Calculated properties

AM05 run on V4O7 in P-1 finished: magnetic moment = 0.09 μB/atom
MS2 run on anatase (TiO2) finished: formation energy per atom = -3.19 eV atom⁻¹ [experiment: formation enthalpy -939.7 kJ/mol (anatase, 298 K)]
RPBE run on HgSO4 in Pmn21, No. 31 (remark: it relaxed far from the starting structure) finished: unit-cell edge length a = 6.416 angstrom, length of lattice vector b = 6.020 angstrom, cell length c = 5.684 angstrom [experiment: a = 6.572, b = 4.778, c = 4.812 Å (diffraction, on the paper's own axes)]
BLYP run on rock-salt ZrC in Fm-3m finished: c33 = 413 GPa, c44 = 150 GPa, c66 = 150 GPa [experiment: C44 160 GPa (rock salt (B1))]
mBJ run on alpha-CoI2 in P-3m1, on the r2SCAN+U+rVV10 structure finished: computed electronic band gap = 2.08 eV
LDA run on rock salt RbBr finished: formation energy per atom = -1.76 eV atom⁻¹ [experiment: formation enthalpy -389.2 kJ/mol (298 K)]
r2SCAN+D3, with PBEsol+U's ε∞ run on cubic CoKF3 finished: εs = 7.1 [experiment: static permittivity 7.04 (capacitance at 100 kHz)]
PET-MAD, harmonic, on a structure that the potential relaxed and DFT didn't run on 3C-GaP finished: TO phonon frequency at Γ = 349 cm^-1 [experiment: zone-centre TO phonon 366 cm⁻¹ (table mostly at 300 K)]